Crystal & Space group & Theory & Volume [Å³/atom] & measured \\
\hline
cubic ordered Mn2CoSi0.25Ge0.75 & P-43m, #215 & DFT-r2SCAN & 13 & - \\
monoclinic ordered Ca2Al0.5Ga1.5O5 & C2, #5 & DFT-PBEsol & 12 & - \\
Cd2Mg3ZnS6 & Pm & DFT-PBEsol & 23 & - \\
tetragonal Nb5Ta2 & I4/mmm, #139 & MACE-MPA-0 (machine-learned potential) & 18 & - \\
trigonal Mg2CaP2O8 & P-3, #147 & MACE-MPA-0 (machine-learned potential) & 14 & - \\
monoclinic Mg2SbAsTe4Br2 & Cm, #8 & DFT-HSE06 & 32 & - \\
Sc4ZrNi5 & P4/mmm & DFT-PBEsol & 15 & - \\
monoclinic AgMo5 & C2/m, #12 & PET-MAD-S 1.6 (machine-learned potential) & 16 & - \\
tetragonal AlCuAg2 & P4mm, #99 & DFT-r2SCAN & 15 & - \\
tetragonal GaAg2BaGe & P4/nmm, #129 & DFT-r2SCAN & 23 & - \\
triclinic GaAl4N3As2 & P1, #1 & DFT-PBEsol & 15 & - \\
orthorhombic Hf4CN & Cmmm, #65 & DFT-r2SCAN & 16 & - \\
Ag2TcI6 & R-3 & r2SCAN+rVV10 & 32 & - \\
Ga4P3Bi & P-43m & DFT (LDA) & 22 & - \\
monoclinic Ba2ZnAsBi & P21/m, #11 & SevenNet-0 (machine-learned potential) & 38 & - \\
hexagonal PdBaAs & P-6m2, #187 & r2SCAN+SOC & 26 & - \\
Mo3Al2C & P4132 & DFT-r2SCAN & 13 & - \\
orthorhombic Ga2CuZnEu & I212121, #24 & DFT-PBEsol & 18 & - \\
tetragonal ReK2RbO4 & I-4, #82 & MACE-MPA-0 (machine-learned potential) & 20 & - \\
monoclinic GaLaTeS & Pm, #6 & PET-MAD-S 1.6+D3(BJ) (machine-learned potential) & 26 & - \\
orthorhombic InLiK2As2 & Cmce, #64 & PET-MAD-S 1.6 (machine-learned potential) & 27 & volume 26.55 Å³/atom (diffraction) \\
cubic Al2PbSrO6 & Fm-3m, #225 & DFT-r2SCAN & 11 & - \\
orthorhombic ordered Ba0.5Sr0.5ZnO2 & Amm2, #38 & WC & 14 & - \\
1T-TiSe2 & P-3m1 & r2SCAN+D3(BJ) & 22 & volume 21.60 Å³/atom (diffraction) \\